First-principles data

Task: estimate the RPBE result for WGeC2 [P3m1] (on the lattice of WSiC2).
Answer: near-Fermi-level density of states (DOS, window half-width ≈ 0.2 eV) 0.225 states/eV per atom and ⟨v<sub>F</sub>⟩ 5.408 10⁵ m/s

Task: estimate the DFT (PBE) result for nickel monoaluminide [P-6m2] (in the unit cell of AgAl).
Answer: near-Fermi-level density of states (DOS, window half-width ≈ 0.2 eV) 0.680 states/eV per atom, ⟨v<sub>F</sub>⟩ 4.258 10⁵ m/s and largest on-site spin moment 0.000 Bohr magnetons

Q: What does rev-vdW-DF2 give for D022 tantalum trialuminide (at 6 GPa)?
A: The near-Fermi-level density of states (DOS, window half-width ≈ 0.2 eV) is 0.144 states/eV per atom.

Task: estimate the DFT (r2SCAN) result for rock salt tantalum carbide [Fm-3m] ((001) biaxial strain, ε = +1.6%).
Answer: near-Fermi-level density of states (DOS, window half-width ≈ 0.2 eV) 0.312 states/eV per atom, ⟨v<sub>F</sub>⟩ 9.768 10⁵ m/s, orientationally averaged unscreened plasma frequency 8.288 eV, Drude ħω_p (ab-plane component) 8.242 eV, c-axis unscreened plasma energy 8.378 eV and ρ<sub>0λ</sub> averaged over transport directions 7.112 10⁻¹⁶ Ω m²
Experiment gives unstrained TaC (Fm-3m) a plasma energy of 7.9 eV (fit to optical phase data).

Task: estimate the PBEsol+SOC result for MoRu<sub>2</sub> [I4/mmm].
Answer: near-Fermi-level density of states (DOS, window half-width ≈ 0.2 eV) 1.285 states/eV per atom and ⟨v<sub>F</sub>⟩ 4.258 10⁵ m/s

Q: What does DFT (PBE) give for hcp magnesium ((0001) biaxial strain, ε = -3%)?
A: The near-Fermi-level density of states (DOS, window half-width ≈ 0.2 eV) is 0.400 states/eV per atom, the ⟨v<sub>F</sub>⟩ is 9.785 10⁵ m/s, the orientationally averaged unscreened plasma frequency is 7.760 eV, the Drude ħω_p (ab-plane component) is 7.255 eV, the c-axis unscreened plasma energy is 8.682 eV and the ρ<sub>0λ</sub> averaged over transport directions is 9.569 10⁻¹⁶ Ω m².

Q: What does DFT (PBE) give for Ti<sub>3</sub>MoAl<sub>2</sub>N<sub>2</sub> [P3m1]?
A: The near-Fermi-level density of states (DOS, window half-width ≈ 0.2 eV) is 0.434 states/eV per atom.

Task: estimate the DFT (PBE) result for gray tin (tin) (at 0.5 GPa).
Answer: near-Fermi-level density of states (DOS, window half-width ≈ 0.2 eV) 0.079 states/eV per atom

Q: What does DFT (PBEsol) give for Ga<sub>2</sub>SbP<sub>3</sub> [I-4m2] (in the unit cell of Ga<sub>2</sub>AlP<sub>3</sub>)?
A: The near-Fermi-level density of states (DOS, window half-width ≈ 0.2 eV) is 0.477 states/eV per atom.

Q: What does DFT (PBEsol) give for CaNi<sub>2</sub>P<sub>2</sub> [I4/mmm]?
A: The near-Fermi-level density of states (DOS, window half-width ≈ 0.2 eV) is 0.425 states/eV per atom, the orientationally averaged unscreened plasma frequency is 4.716 eV, the Drude ħω_p (ab-plane component) is 4.339 eV, the c-axis unscreened plasma energy is 5.393 eV, the ρ<sub>0λ</sub> averaged over transport directions is 11.94 10⁻¹⁶ Ω m² and the basal-plane resistivity scaling figure of merit (ρ<sub>0λ</sub>) is 13.51 10⁻¹⁶ Ω m².

Q: What does DFT (r2SCAN) give for rock-salt ScP [Fm-3m]?
A: The near-Fermi-level density of states (DOS, window half-width ≈ 0.2 eV) is 0.104 states/eV per atom, the orientationally averaged unscreened plasma frequency is 2.685 eV and the ρ<sub>0λ</sub> averaged over transport directions is 49.52 10⁻¹⁶ Ω m².

Q: What does LAK give for CoCuAl<sub>3</sub> [P3m1]?
A: The near-Fermi-level density of states (DOS, window half-width ≈ 0.2 eV) is 0.250 states/eV per atom.

Q: What does DFT (PBEsol) give for B2 LaZn?
A: The near-Fermi-level density of states (DOS, window half-width ≈ 0.2 eV) is 1.005 states/eV per atom, the ⟨v<sub>F</sub>⟩ is 4.412 10⁵ m/s, the orientationally averaged unscreened plasma frequency is 5.073 eV and the ρ<sub>0λ</sub> averaged over transport directions is 10.64 10⁻¹⁶ Ω m².

Task: estimate the PBE+D3 result for beta-brass (CuZn) (at 8 GPa).
Answer: near-Fermi-level density of states (DOS, window half-width ≈ 0.2 eV) 0.235 states/eV per atom and ⟨v<sub>F</sub>⟩ 13.73 10⁵ m/s

Task: estimate the DFT-LDA result for D022 titanium trialuminide.
Answer: near-Fermi-level density of states (DOS, window half-width ≈ 0.2 eV) 0.440 states/eV per atom and ⟨v<sub>F</sub>⟩ 4.545 10⁵ m/s

Task: estimate the DFT (r2SCAN) result for Ga<sub>2</sub>PSb [R-3m].
Answer: near-Fermi-level density of states (DOS, window half-width ≈ 0.2 eV) 0.412 states/eV per atom, ⟨v<sub>F</sub>⟩ 9.391 10⁵ m/s, orientationally averaged unscreened plasma frequency 7.616 eV, Drude ħω_p (ab-plane component) 7.803 eV, c-axis unscreened plasma energy 7.228 eV and ρ<sub>0λ</sub> averaged over transport directions 9.425 10⁻¹⁶ Ω m²